Calculated properties

crystal & space group & case & functional & remark & result & lab value \\
\hline
tetragonal Y$_{4}$CS$_{3}$ & I4/mmm, tetragonal & - & DFT (LDA) & doubtful: it includes the strain energy of another functional's geometry & E$_{form}$ -1.85 eV/atom & - \\
tetragonal Ca$_{6}$GaAl (100) surface & I4/mmm, tetragonal & 5.2 Å thick film & DFT (r2SCAN) & - & work function 2.84 eV & - \\
ScSb3Se6 & Cm & neutral Sb vacancy (site 1 of 3), 30-atom cell & SCAN+rVV10 & doubtful: the moment doesn't fit the electron count, so bands are partly filled on this k-mesh & total spin moment per cell 0.883 Bohr magnetons; largest atomic spin magnetic moment 0.086 Bohr magnetons & - \\
orthorhombic NbWCo$_{10}$Pt$_{2}$Al$_{2}$ & Imm2, orthorhombic & - & DFT (r2SCAN) & - & E$_{form}$ -0.12 eV/atom & - \\
tetragonal Hf$_{2}$Ir & I4/mcm, tetragonal & Ag on the Ir site (Ag$_{Ir}$), 12.5% Ag doping & DFT (r2SCAN) & - & mean density of states in a window of roughly ±0.4 eV centred on E$_{F}$ 0.907 states/eV per atom & - \\
Sr3ScTi2O9 & P-3m1 & neutral Ti vacancy, 30-atom cell, from the pure elements & PET-OMAD-S (machine-learned potential) & - & formation energy E$_{f}$ 16.83 eV & - \\
hexagonal Nb$_{3}$Te$_{4}$ & P6$_{3}$/m, hexagonal & I on the Te site (I$_{Te}$) (6-fold site), on 1 of 16 sublattice sites & DFT (r2SCAN) & - & cell length a 10.87 Å; unit-cell edge length c 3.667 Å; ⟨d⟩ from the doped site to its 6 NNs 3.044 Å; volume change per atom 1.250 % & - \\
monoclinic In$_{2}$Al$_{3}$P$_{4}$Sb & Cm, monoclinic & - & HISS & doubtful & hole effective mass (harmonic mean over directions) 0.283 m0 & - \\
Mn3Fe5 & R-3m & - & DFT-PBEsol & not the ground state; doubtful & mean density of states in a window of roughly ±0.4 eV centred on E$_{F}$ 1.582 states/eV per atom & - \\
orthorhombic IrRh$_{2}$Al$_{4}$ & Cmmm, orthorhombic & - & OFR2 & - & E$_{form}$ -0.90 eV/atom & - \\
tetragonal YCo$_{2}$Ga$_{2}$ & P4/nmm, tetragonal & - & TM & doubtful: it includes the strain energy of another functional's geometry & E$_{form}$ -0.41 eV/atom & - \\
Zr3IrRhAuZn3 & P3 & Al substituting for Zn, 1 in 9 & DFT (r2SCAN) & - & ΔE$_{sub}$ -0.61 eV & - \\
trigonal La$_{3}$Pd$_{6}$Zn$_{2}$Al & P$\bar{3}$m1, trigonal & - & PET-OMAD-S (machine-learned potential) & - & atomic volume 20.1 Å³/atom & - \\
hexagonal VPd$_{3}$ & P6$_{3}$/mmc, hexagonal & - & DFT-PBEsol & - & K$_{0}$ 215 GPa & VPd3 (I4/mmm): bulk modulus = 180.3 GPa (ultrasonic sound velocities at 10 MHz) \\
tetragonal Sr$_{3}$CaS$_{4}$ & P4/mmm, tetragonal & N on the S site (N$_{S}$) (next to 6 Sr), on 1 of 16 sublattice sites & DFT (r2SCAN) & - & total spin moment per cell 1 Bohr magnetons; largest atomic spin magnetic moment 0.871 Bohr magnetons & - \\
KMnF3 & P21/m & (100) surface, 8.8 Å film & hybrid DFT (HSE06) & not the ground state & electron affinity χ 1.83 eV & - \\